When AgCuScF6 in C2/c, monoclinic is calculated with r2SCAN, the electron m* (∥ b) is 41 m_0.
We ran r2SCAN+rVV10 on CsRb2InI4 in P2/m, monoclinic and found that its electron m* (∥ b) is 0.35 m_0, its mn* at 15° to the bc-plane normal is 0.73 m_0 and its me* at 15° from c is 2.0 m_0.
We ran r2SCAN+rVV10 on Rb2Li2NpSe4 in C2/m, monoclinic and found that its electron m* (∥ b) is 2.4 m_0 and its mn* at 5° to the bc-plane normal is 44 m_0.
When K3CdMn2F9 in P-3m1, trigonal is calculated with r2SCAN+U, the ab-plane effective electron mass is 0.54 m_0 and the electron effective mass me* along the c direction is 0.58 m_0.
We ran r2SCAN+rVV10 on SrTe2 in Pnma, orthorhombic and found that its electron m* (∥ b) is 0.25 m_0, its electron effective mass along the a axis is 0.48 m_0 and its electron effective mass me* along the c direction is 2.2 m_0.
We ran r2SCAN on Sr2La3NpN6 in C2/m, monoclinic and found that its electron effective mass at 2° from [10−1] is 0.34 m_0, its electron effective mass at 3° from [101] is 0.70 m_0 and its electron m* (∥ b) is 3.6 m_0.
We ran r2SCAN on CuIn5S8 in P-42m, tetragonal and found that its ab-plane effective electron mass is 0.20 m_0 and its electron effective mass me* along the c direction is 0.21 m_0. Experimentally, CuIn5S8 (alloy, Fd-3m) has an electron mass of 0.2 m_e (fit to temperature-dependent Hall data).
When MnV2Br6 in C2/m is calculated with r2SCAN+U+rVV10, the electron m* (∥ b) is 0.68 m_0 and the electron effective mass along the a axis is 22 m_0.
We ran r2SCAN+U on SrCoO3 in Pna21 and found that its electron effective mass me* along the c direction is 13 m_0 and its electron effective mass along the a axis is 16 m_0.
We ran r2SCAN+rVV10 on Rb3Tl3CaCl8 in R-3m, rhombohedral and found that its ab-plane effective electron mass is 0.64 m_0 and its electron effective mass me* along the c direction is 1.1 m_0.
We ran r2SCAN+rVV10 on Sc2Br3 in C2/m and found that its electron m* (∥ b) is 1.2 m_0, its me* at 3° from c is 2.5 m_0 and its mn* at 3° to the bc-plane normal is 4.0 m_0.
When LuCoO2 in R-3m, rhombohedral is calculated with r2SCAN+U, the ab-plane effective electron mass is 0.51 m_0 and the electron effective mass me* along the c direction is 0.85 m_0.
We ran r2SCAN+rVV10 on Rb2BiNpS4 in P2/m, monoclinic and found that its electron m* (∥ b) is 0.24 m_0, its mn* at 5° to the bc-plane normal is 0.90 m_0 and its me* at 5° from c is 2.2 m_0.
When K3GaSe3 in P21/c is calculated with r2SCAN+rVV10, the me* at 9° from c is 0.30 m_0, the electron m* (∥ b) is 0.31 m_0 and the mn* at 9° to the bc-plane normal is 0.32 m_0.
When CeHgV2O8 in I-4m2, tetragonal is calculated with r2SCAN, the electron effective mass me* along the c direction is 21 m_0.
We ran r2SCAN+rVV10 on K2PuSbTe4 in P2/m, monoclinic and found that its electron m* (∥ b) is 6.2 m_0, its electron effective mass at 2° from the a axis is 6.5 m_0 and its electron effective mass in a direction tilted 2 degrees from the perpendicular to the ab plane is 48 m_0.
We ran r2SCAN+rVV10 on K4CdAs2 in R-3m, rhombohedral and found that its ab-plane effective electron mass is 0.29 m_0 and its electron effective mass me* along the c direction is 0.22 m_0.
When C17H15BrN2O3 in P-1, triclinic is calculated with r2SCAN+rVV10, the electron effective mass at 15° from [1−10] is 4.5 m_0 and the electron effective mass at 8° from [10−1] is 11 m_0.
We ran r2SCAN on Y4O4S3 in Amm2, orthorhombic and found that its electron effective mass along the a axis is 0.15 m_0, its electron m* (∥ b) is 1.8 m_0 and its electron effective mass me* along the c direction is 5.2 m_0.
When Y2Si4CN6 in P2_1/c, monoclinic is calculated with r2SCAN, the electron effective mass at 12° from the a axis is 1.1 m_0, the electron m* (∥ b) is 2.1 m_0 and the electron effective mass in a direction tilted 12 degrees from the perpendicular to the ab plane is 4.0 m_0.
When C11H14N4O9Zn in P-1, triclinic is calculated with r2SCAN+rVV10, the electron effective mass at 8° from the a axis is 7.0 m_0 and the electron effective mass in a direction tilted 8 degrees from the perpendicular to the ab plane is 24 m_0.
We ran r2SCAN+rVV10 on C7H4CuN4O3 in P-1, triclinic and found that its electron effective mass at 5° from the a axis is 42 m_0.
When MnVO3 in Cmcm, orthorhombic is calculated with r2SCAN+U, the electron effective mass me* along the c direction is 1.3 m_0, the electron effective mass along the a axis is 3.4 m_0 and the electron m* (∥ b) is 5.1 m_0.
We ran r2SCAN on LiNbTe3O12 in P2, monoclinic and found that its electron m* (∥ b) is 0.53 m_0, its electron effective mass in a direction tilted 5 degrees from the perpendicular to the ab plane is 0.56 m_0 and its electron effective mass at 5° from the a axis is 0.81 m_0.
We ran r2SCAN on Fr2RaAm2O7 in I4/mmm, tetragonal and found that its ab-plane effective electron mass is 2.6 m_0.
When CsSH in I4/m is calculated with r2SCAN+rVV10, the ab-plane effective electron mass is 0.47 m_0 and the electron effective mass me* along the c direction is 1.6 m_0.
We ran r2SCAN+rVV10 on Na3Y3NpTe8 in R-3m, rhombohedral and found that its ab-plane effective electron mass is 2.5 m_0.
When Cs5BiMo4O16 in C2/c, monoclinic is calculated with r2SCAN, the conduction-band effective mass along the [101] axis is 1.2 m_0 and the electron effective mass at 15° from [10−1] is 8.4 m_0.
When RbGaHfBr6 in P-31c, trigonal is calculated with r2SCAN+rVV10, the ab-plane effective electron mass is 9.1 m_0 and the electron effective mass me* along the c direction is 17 m_0.
When Hg3S2 in Fdd2, orthorhombic is calculated with r2SCAN+rVV10, the electron m* (∥ b) is 0.37 m_0, the electron effective mass me* along the c direction is 0.82 m_0 and the electron effective mass along the a axis is 1.7 m_0.
We ran r2SCAN on CeCdV2O8 in I-4m2, tetragonal and found that its electron effective mass me* along the c direction is 15 m_0.
We ran r2SCAN+rVV10 on Ag3TeSe3Br in R3m, rhombohedral and found that its ab-plane effective electron mass is 0.23 m_0 and its electron effective mass me* along the c direction is 0.30 m_0.